DFT results

Formula	Symmetry	System	Functional	Remark	Result	observed
ordered Ga0.25Al0.75P0.75As0.25	P3m1	-	MACE-MPA-0 (machine-learned potential)	-	shear modulus (Hill average) 40.15 GPa; Young's modulus (Hill average) 104.4 GPa; elastic constant C11 141.5 GPa; elastic constant C12 66.41 GPa; elastic constant C13 48.38 GPa; elastic constant C33 177.5 GPa	-
scheelite-type YVO4	-	(100) biaxial strain, ε = -2.4%	r²SCAN	doubtful	hole mass (harmonic mean over directions) 2.010 m_e	-
CaLu3Se4	Cmmm	-	SevenNet-0 (machine-learned potential)	-	volume 23.4 Å³/atom	-
Ti3Ru	Fm-3m	at 7.5 GPa	SCAN	-	computed band gap 0.00 eV	-
RbAuF4	P4/mmm	at 5 GPa	HSE	-	computed band gap 0.00 eV	-
ZnY2Pd3	P4/mmm	+2% biaxial strain in the (001) plane, other dimensions held	GGA-PBEsol	doubtful: the k-mesh, or the interpolation on it, may be too coarse	density of states within about 0.2 eV of the Fermi level 0.506 states/eV per atom; energy relative to the unstrained cell 10.26 meV/atom; mean in-plane stress, positive in tension 4.452 GPa	-
Fe5BGe2	I4/mcm	-	GGA-PBEsol	-	magnetic moment 1.16 μB/atom	-
tetragonal SrRuO3	I4/mcm	at 4.5 GPa	BEEF-vdW	-	volume 12.3 Å³/atom	SrRuO3 (Pnma) at ambient pressure: volume 12.08 Å³/atom (diffraction)